{"formula": "HfZrSe4", "sg": "P-4m2", "case": "at 3 GPa", "xc": "HSE06@PBE", "calculated minimum direct band gap [eV]": 1.157}
{"formula": "Cd3Mg3S5Te", "sg": "P3m1", "xc": "GGA-PBEsol", "calculated minimum direct band gap [eV]": 0.180}
{"formula": "cubic strontium titanium oxide", "case": "in the BaTiO3 lattice", "xc": "GLLB-SC", "calculated minimum direct band gap [eV]": 3.964, "observed": "unstrained SrTiO3 (Pm-3m): smallest direct gap 3.74 eV (photoelectrolysis quantum efficiency)"}
{"formula": "CdS", "sg": "F-43m", "case": "on the lattice of CdSe", "xc": "GW (G0W0@PBE)", "calculated minimum direct band gap [eV]": 1.536, "observed": "unstrained CdS (cubic, F-43m): band gap 2.48 eV"}
{"formula": "PbCd2ZnSe4", "sg": "P3m1", "case": "at 3 gigapascals", "xc": "HSE06@PBE", "calculated minimum direct band gap [eV]": 1.806}
{"formula": "TiAsCl", "sg": "P3m1", "case": "-1% biaxial strain in the (0001) plane", "xc": "GW (G0W0@PBEsol)", "calculated minimum direct band gap [eV]": 1.046}
{"formula": "Cd2Hg2ZnS5", "sg": "Imm2", "xc": "r2SCAN0", "calculated minimum direct band gap [eV]": 2.371}
{"formula": "Hg2Zn3S4Se", "sg": "R3m", "xc": "LAK", "calculated minimum direct band gap [eV]": 1.061}
{"formula": "ordered MgS0.5Te0.5", "sg": "P3m1", "case": "-2.4% isotropic strain within the (11-20) plane", "xc": "GW (G0W0@PBE)", "calculated minimum direct band gap [eV]": 2.678}
{"formula": "ferroelectric lithium metatantalate", "sg": "R3c", "case": "uniaxial [0001] strain of +0.8%", "xc": "HSE06@PBE", "calculated minimum direct band gap [eV]": 5.706, "observed": "unstrained LiTaO3 (R3c): smallest direct gap 4.9 eV (298 K)"}
{"formula": "ordered NaCl0.5Br0.5", "sg": "R-3m", "case": "+2% isotropic strain within the (10-10) plane", "xc": "PBE0@PBE", "calculated minimum direct band gap [eV]": 5.922}
{"formula": "portlandite (CaH2O2)", "case": "+1.5% isotropic strain within the (0001) plane", "xc": "DFT-LDA", "calculated minimum direct band gap [eV]": 3.931}
{"formula": "ordered Zr0.5Ti0.5O2", "sg": "I-4m2", "case": "+1% isotropic strain within the (001) plane", "xc": "HSE06 hybrid DFT", "calculated minimum direct band gap [eV]": 4.095, "observed": "unstrained Zr0.5Ti0.5O2 (alloy, Pbcn): band gap 3.65 eV (diffuse reflectance at room temperature)"}
{"formula": "ordered Sc0.5In0.5N", "sg": "P4/mmm", "xc": "HSE06 hybrid DFT", "calculated minimum direct band gap [eV]": 1.570}
{"formula": "HfZrTi2O8", "sg": "C222", "case": "+3.6% uniaxial strain along [001]", "xc": "GGA-PBEsol", "calculated minimum direct band gap [eV]": 2.150}
{"formula": "MgCdZn2S4", "sg": "P3m1", "case": "uniaxial [0001] strain of -1%", "xc": "PBE0@PBE", "calculated minimum direct band gap [eV]": 3.350}